[MACE-MPA-0 (machine-learned potential)] AlCuPdIr (F-43m), +0.5% [110] uniaxial strain: cell volume per atom = 14 Å3/atom
[PET-OMat-S+D3(BJ) (machine-learned potential)] CaC2-type barium dioxide: cell volume per atom = 17 Å3/atom; vs observed: volume 16.52 Å³/atom (diffraction)